| Formula | Space group | System | Theory | Remark | Result | measured |
|---|---|---|---|---|---|---|
| Ge1 S1 Th1 | I4/mmm | - | r²SCAN | - | shear elastic modulus 62.2 GPa; Young modulus 156 GPa | - |
| Gd2ZnSi2 | P4/mbm | - | r²SCAN | - | magnetic moment 0.00 μB per atom | - |
| Cu1 Fe1 I4 | I-4 | - | r2SCAN+rVV10 | - | volumetric mass density 5.00 g/cm³; E_coh 2.77 eV atom⁻¹ | - |
| ordered FeSe1.5S0.5 | Pm | - | r²SCAN | - | shear elastic modulus 107 GPa; Young modulus 252 GPa | - |
| CsAuS3 | P21/c | - | GGA-PBEsol | - | V/N 28.8 A^3/atom | - |
| Cl3 Ni1 Tl1 | Pm-3m | - | HSE06+D3 | - | calculated min. direct gap 3.11 eV; volumetric mass density 5.49 g/cm³ | - |
| perovskite LaZrO2N | - | - | HSE06 | - | calculated min. direct gap 2.84 eV | band gap = 2.8 eV |
| Al3 Te5 Tl1 | R3m | - | r²SCAN | - | magnetic moment 0.00 μB per atom | - |
| Hf1 Nb1 O6 Sr2 | P2_1/c | - | r²SCAN | - | E(lowest non-FM order) − E(FM) -8 meV per magnetic atom | - |
| Bi2 Cd2 K1 | Pnma | no spin | r²SCAN | - | volumetric mass density 6.87 g/cm³; E_coh 1.73 eV atom⁻¹; N(EF) 0.388 per eV per atom | - |
| Cl12 Fe1 Re1 W2 | P-31m | - | r2SCAN+U+rVV10 | the magnetic order is undecided | largest local moment 3.64 Bohr magnetons; magnetization 0.00 T; E(lowest non-FM order) − E(FM) -56 meV per magnetic atom | - |
| Cr1 Li1 O6 Ti2 | R3 | - | r²SCAN | - | largest local moment 2.38 Bohr magnetons; magnetization 0.00 T; E(lowest non-FM order) − E(FM) -4 meV per magnetic atom | - |
| Cl4 Hg1 Rb2 | I4/mmm | - | r²SCAN | - | volumetric mass density 3.71 g/cm³; E_coh 2.65 eV atom⁻¹ | - |
| As1 Hf1 Pd1 | Pnma | - | r²SCAN | - | enthalpy of formation -0.84 eV atom⁻¹ | - |
| Pt3 Te4 | P-3m1 | - | r2SCAN+rVV10 | - | magnetic moment 0.00 μB per atom | - |
| Br4 Mg1 Sn1 | C2/m | - | HSE06 | - | calculated band gap 2.99 eV | - |
| Ca1 In1 Pd1 | P-62m | - | r²SCAN | - | calculated band gap 0.00 eV | - |
| Cs1 Na1 O1 | P4/nmm | - | r²SCAN | - | enthalpy of formation -1.22 eV atom⁻¹ | - |
| In1 Na1 S4 Y2 | P2/m | - | HSE06 | - | calculated min. direct gap 1.58 eV | - |
| Nd2 O4 | C2/m | - | r²SCAN | - | V/N 14.6 A^3/atom | - |
| fluorite-type bismuth dioxide | - | - | r²SCAN | - | enthalpy of formation -0.91 eV atom⁻¹ | - |
| rubidium tetrabromoaurate | P2_1/c | - | HSE06 | - | calculated min. direct gap 2.53 eV | - |
| Ca2 S5 Y2 | C2/m | - | GGA-PBE | - | V/N 25.4 A^3/atom | - |
| zinc pyroarsenate | C2/m | - | r²SCAN | - | enthalpy of formation -1.47 eV atom⁻¹ | - |
| Ba2Pt2Ge | Fdd2 | - | GGA-PBE | - | magnetic moment 0.00 μB per atom | - |
| Br3 Cs2 Li1 | I-4m2 | - | r2SCAN+rVV10 | - | enthalpy of formation -1.94 eV atom⁻¹ | - |
| Al3 Ba2 K1 Si3 | P-62m | - | r²SCAN | - | volumetric mass density 3.17 g/cm³; energy relative to competing phases 35 meV/atom; E_coh 3.63 eV atom⁻¹; N(EF) 0.46 per eV per atom | - |
| Be4 Sc1 Ti1 | F-43m | - | GGA-PBE | - | volumetric mass density 2.98 g/cm³; energy relative to competing phases 87 meV/atom; E_coh 4.14 eV atom⁻¹; N(EF) 0.89 per eV per atom | - |
| yttrium oxide | R-3c | - | r²SCAN | - | V/N 14.6 A^3/atom | Y2O3 (Ia-3): volume = 14.89 Å³/atom (diffraction) |
| Be2 Cu1 Pt1 | P4/mmm | - | r²SCAN | - | calculated band gap 0.00 eV | - |
| Be1 F1 H1 | Pmna | - | r2SCAN+rVV10 | - | calculated difference between the minimum direct gap and the fundamental band gap of the freestanding monolayer 0.09 eV; IP of the freestanding monolayer 7.52 eV; vacuum-level shift from one side of a freestanding layer to the other 0.00 eV; calculated band gap increase from bulk to freestanding monolayer 0.86 eV; isolated-layer net areal moment density m/A 0 μB per nm² | - |
| Li4ZrTiO6 | C2 | - | G0W0 with the Bethe-Salpeter equation (from r2SCAN) | - | calculated G0W0+BSE optical gap 4.63 eV; G0W0-BSE energy of the first direct exciton 4.70 eV; calculated binding energy of the exciton associated with the optical gap 1.13 eV | - |